When ZnY₂SiN₄ [I4̄2m] is calculated with SevenNet-0 (machine-learned potential), the C44 is 41.01 GPa, the Poisson's ratio (Hill) is 0.379, the speed of sound (longitudinal, polycrystalline) is 5.983 km/s, the polycrystalline transverse sound velocity is 2.645 km/s and the θD from elastic constants is 362.9 K. We ran EAM (force field) on Ti2Mg5 [R-3m] and found that its C44 is 15.80 GPa, its Poisson's ratio (Hill) is 0.323, its speed of sound (longitudinal, polycrystalline) is 5.726 km/s, its polycrystalline transverse sound velocity is 2.929 km/s and its θD from elastic constants is 353.2 K. We ran HSEsol on V3MoC4 [P4/mmm] and found that its C44 is 219.4 GPa, its Poisson's ratio (Hill) is 0.216, its speed of sound (longitudinal, polycrystalline) is 10.17 km/s, its polycrystalline transverse sound velocity is 6.116 km/s and its θD from elastic constants is 970.5 K. We ran LDA on tetragonal TlInTe2 [I4/mcm] and found that its C44 is 19.08 GPa, its Poisson's ratio (Hill) is 0.266, its speed of sound (longitudinal, polycrystalline) is 2.686 km/s, its polycrystalline transverse sound velocity is 1.516 km/s and its θD from elastic constants is 160.1 K. When TlInTe2 (I4/mcm) is measured, the Debye temperature is 148 K (TlSe type). We ran MACE-MPA-0 (machine-learned potential) on Ca₃Fe₂O₅Br₂ [I4/mmm] and found that its C44 is 20.14 GPa, its Poisson's ratio (Hill) is 0.224, its speed of sound (longitudinal, polycrystalline) is 4.695 km/s, its polycrystalline transverse sound velocity is 2.800 km/s and its θD from elastic constants is 362.5 K. When SrAu₂Zn₂ [P4/nmm] (with the lattice vectors of SrAu₂Al₂) is calculated with MACE-MPA-0 (machine-learned potential), the C44 is 19.15 GPa, the Poisson's ratio (Hill) is 0.399, the speed of sound (longitudinal, polycrystalline) is 2.873 km/s, the polycrystalline transverse sound velocity is 1.176 km/s and the θD from elastic constants is 141.9 K. When ZrCoNi6 [P4/mmm] is calculated with MACE-MPA-0 (machine-learned potential), the C44 is 114.2 GPa, the Poisson's ratio (Hill) is 0.318, the speed of sound (longitudinal, polycrystalline) is 5.840 km/s, the polycrystalline transverse sound velocity is 3.017 km/s and the θD from elastic constants is 437.3 K. When Fe₂GaC [P6₃/mmc] is calculated with SevenNet-0 (machine-learned potential) (remark: not the ground state), the C44 is 34.22 GPa, the Poisson's ratio (Hill) is 0.367, the speed of sound (longitudinal, polycrystalline) is 5.078 km/s, the polycrystalline transverse sound velocity is 2.329 km/s and the θD from elastic constants is 353.0 K. We ran MACE-MPA-0 (machine-learned potential) on NiCuF6 [R-3] and found that its C44 is 46.65 GPa, its Poisson's ratio (Hill) is 0.097, its speed of sound (longitudinal, polycrystalline) is 4.631 km/s, its polycrystalline transverse sound velocity is 3.094 km/s and its θD from elastic constants is 435.6 K. When GdTlSe₂ [R3̄m] is calculated with r²SCAN, the C44 is 26.31 GPa, the maximum local spin moment is 6.772 μB, the Poisson's ratio (Hill) is 0.258, the speed of sound (longitudinal, polycrystalline) is 3.206 km/s, the polycrystalline transverse sound velocity is 1.830 km/s and the θD from elastic constants is 195.5 K. When V5MoRu4 [P4/mmm] is calculated with MACE-MPA-0 (machine-learned potential), the C44 is 88.95 GPa, the Poisson's ratio (Hill) is 0.352, the speed of sound (longitudinal, polycrystalline) is 6.134 km/s, the polycrystalline transverse sound velocity is 2.930 km/s and the θD from elastic constants is 408.7 K. We ran MACE-MPA-0 (machine-learned potential) on Co₂Pt₂PdNi [P4mm] and found that its C44 is 123.5 GPa, its Poisson's ratio (Hill) is 0.308, its speed of sound (longitudinal, polycrystalline) is 4.904 km/s, its polycrystalline transverse sound velocity is 2.582 km/s and its θD from elastic constants is 361.6 K. When LuWN3 [R3c] is calculated with PET-OMat-S (machine-learned potential), the C44 is 33.51 GPa, the Poisson's ratio (Hill) is 0.376, the speed of sound (longitudinal, polycrystalline) is 4.654 km/s, the polycrystalline transverse sound velocity is 2.075 km/s and the θD from elastic constants is 302.7 K. When CoSnBr6 [R-3] is calculated with GGA-PBEsol, the C44 is 23.30 GPa, the maximum local spin moment is 2.275 μB, the Poisson's ratio (Hill) is 0.228, the speed of sound (longitudinal, polycrystalline) is 3.107 km/s, the polycrystalline transverse sound velocity is 1.844 km/s and the θD from elastic constants is 204.2 K. When AuAgZn2 [Fm-3m] is calculated with GGA-PBEsol, the C44 is 63.55 GPa and the Poisson's ratio (Hill) is 0.405. When niobium arsenide [I4₁md] (with the lattice vectors of NbP) is calculated with GGA-PBEsol, the C44 is 100.5 GPa, the Poisson's ratio (Hill) is 0.316, the speed of sound (longitudinal, polycrystalline) is 6.828 km/s, the polycrystalline transverse sound velocity is 3.544 km/s and the θD from elastic constants is 473.1 K. Experiment gives unstrained NbAs (Weyl semimetal phase, I41md) a Debye temperature of 450 K (single crystal, calorimetric, thermal relaxation calorimetry).